Computed values

lanthanum copper iron oxide La4CuFe2O12 (space group P-1, #2) by r²SCAN+U → formation enthalpy -2.56 eV atom⁻¹
CsSnBrCl2 (space group P4/mmm) by hybrid DFT (HSE06) → calculated electronic band gap 0.78 eV [measured: CsSnBrCl2 (alloy, Pm-3m): band gap = 2.42 eV (diffuse reflectance)]
cesium iron chloride Cs3FeCl5 (space group P2_1/m, #11) by r²SCAN+U+rVV10 → largest site-resolved magnetic moment 3.60 μ_B, spontaneous magnetization 0.00 T, energy of the lowest non-ferromagnetic order relative to the ferromagnetic state -1 meV per magnetic atom
Ta3Nb4B2C6 (space group P-6m2, #187) by DFT (r2SCAN) → formation enthalpy -0.64 eV atom⁻¹
cubic double perovskite Ba2YIrO6 by DFT (r2SCAN) → largest site-resolved magnetic moment 0.85 μ_B, spontaneous magnetization 0.16 T, magnitude of the spin polarisation of the Fermi-level density of states 100 %, energy of the lowest non-ferromagnetic order relative to the ferromagnetic state 45 meV per magnetic atom
BeMnSiO4 (space group I-4, #82) by r²SCAN+U → largest site-resolved magnetic moment 4.16 μ_B, spontaneous magnetization 0.00 T, energy of the lowest non-ferromagnetic order relative to the ferromagnetic state -7 meV per magnetic atom
silver oxide AgO (space group P4/mmm, #123) by DFT (PBE) → V/N 13.4 A^3/atom [measured: AgO (C2/c): volume = 13.31 Å³/atom (diffraction)]
rubidium silver fluoride RbAgF4 (space group C2/m, #12) by hybrid DFT (HSE06) → calculated electronic band gap 4.10 eV
rubidium copper fluoride RbCuF4 (space group Cmcm, #63) by DFT (r2SCAN) → ρ_calc 4.30 g/cm³, cohesion energy 3.52 eV atom⁻¹
rubidium aluminum sulfide RbAlS2 (space group C2/c, #15) by DFT (PBE) → formation enthalpy -1.32 eV atom⁻¹
cobalt nickel boride Co2NiB3 (space group P2_1/m, #11) by DFT (PBE) → net magnetization 0.00 μB per atom
Sr2CoSbO6 (space group P-1) by DFT (r2SCAN) → V/N 12.1 A^3/atom
WBO4 (space group I41/a) by hybrid DFT (HSE06) → calculated smallest direct gap 2.88 eV
Fe5Ge3O12 (space group P1) by r²SCAN+U (remark: the magnetic order is undecided) → largest site-resolved magnetic moment 3.89 μ_B, spontaneous magnetization 0.00 T, energy of the lowest non-ferromagnetic order relative to the ferromagnetic state -65 meV per magnetic atom
alpha-ZrNCl (space group Pmmn) by HSE06+D3 → formation enthalpy -2.00 eV atom⁻¹
Sr3C6Se2Cl2 (space group P-3m1, #164) by r²SCAN+rVV10 → elastic shear modulus 27.1 GPa, elastic modulus 69.9 GPa